Computed values

the WTaSi4(100) surface [Cmmm, #65] (4.6 Å film) was studied in PBE, where its surface energy σ equals 2.10 J m⁻².
A neutral C vacancy (site 7 of 8) in SiC4 [R3m] (40-atom cell, Si-rich) was studied in rSCAN (remark: doubtful: it includes the strain energy of another functional's geometry), where its defect formation enthalpy ΔHf equals 2.64 eV.
A neutral Ta interstitial in TaRuSb [F-43m] (24-atom cell) was studied in r2SCAN (remark: doubtful: the moment doesn't fit the electron count, so bands are partly filled on this k-mesh), where its computed electronic gap between occupied and empty levels equals 0.000 eV.
SrCaOsH6 [F-43m, #216] was studied in PW91, where its compression modulus equals 55 GPa.
Within PBE+D3(BJ), a 2D slab of ordered NbW0.5Mo0.5S4 [Cm, #8] (2 layers) is found to have a computed Eg of 0.00 eV.
A neutral F interstitial in CrGaO3 [R32] (40-atom cell) was studied in PBEsol, where its net spin magnetic moment per cell equals 1.001 Bohr magnetons and its largest local spin magnetic moment μ_spin equals 2.654 Bohr magnetons.
As measured, ZrCoH3 (Cmcm) has a = 3.527, b = 10.463, c = 4.343 Å (powder, 298 K, diffraction, on the paper's own axes) and a density of 6.5 g/cm³. ZrCoH3 (zirconium cobalt hydride) [Cmcm, #63] was studied in PBEsol, where its lattice parameter a equals 3.510 Å, its b lattice parameter equals 10.28 Å, its cell parameter along the c axis equals 4.229 Å, its ρ_calc equals 6.669 g/cm^3, its mean distance to the closest neighbouring atom equals 1.729 Å and its separation of the closest pair of atoms equals 1.594 Å.
the ordered Ge0.5Si0.5O2(001) surface [P21, #4] (7.0 Å film) was studied in PBE, where its ionisation energy equals 8.06 eV.
Cd2HgSeTe2 [P3m1, #156] was studied in PBEsol (remark: doubtful), where its elastic modulus C44 equals 12.18 GPa, its ν_VRH equals 0.365, its isotropic aggregate VP equals 3.086 km/s, its polycrystalline shear wave velocity equals 1.421 km/s and its Debye temperature (elastic) equals 149.6 K.
The (110) surface of half-Heusler TiPtGe [F-43m] (8.4 Å film) was studied in PET-MAD-S 1.6+D3(BJ) (machine-learned potential), where its surface energy σ equals 2.37 J m⁻².
GaVC2 [P63mc] was studied in PET-OMAD-S (machine-learned potential) (remark: without LO-TO splitting), where its highest Γ-point phonon frequency equals 841 cm^-1.
Within LDA, a 2D slab of alpha-lead(II) oxide [P4/nmm, #129] (2 layers) is found to have an electron affinity of 2.88 eV.